DFT results

formula & space group & case & method & remark & result & expt. \\
\hline
tetragonal Mo₂AgTmO₈ & P4/nnc & no spin & r²SCAN & - & formation enthalpy -2.33 eV atom⁻¹ & - \\
Fe3PtSb8 & P2/m & (110) surface & RPBE & - & RPBE adsorption energy of H 0.03 eV; E_ads of OH (RPBE) 0.29 eV; RPBE ΔΔE_ads (H − OH) -0.26 eV & - \\
KSmF4 & Pnma & - & r²SCAN & 4f moments left out & total magnetic moment per atom 0.00 μB/atom & - \\
rhombohedral Al₁₅Mg₂Ca₂ & R3̄m & - & r²SCAN & - & formation enthalpy -0.10 eV atom⁻¹ & - \\
orthorhombic Sn₃Ti₂O₁₀ & Cmm2 & Rh_Sn & r²SCAN, against HSE06's band edges & - & donor level below the CBM 2.39 eV; acceptor ionization energy 1.79 eV; depth of the deepest CTL from the closest band edge 1.79 eV & - \\
orthorhombic GaCdON & Pca2₁ & - & HSE & - & calculated direct band gap 1.65 eV & - \\
BiMg8In7Se16S4 & P3m1 & - & HSE06+D3 & - & calculated band gap with SOC 1.23 eV; volumetric mass density 4.97 g cm⁻³; energy above the lowest-energy combination of other phases 78 meV per atom & - \\
ilmenite-type zinc tin trioxide & - & - & HSE & - & calculated energy band gap 3.40 eV & optical gap = 3.7 eV (at an unstated temperature, by optical absorption) \\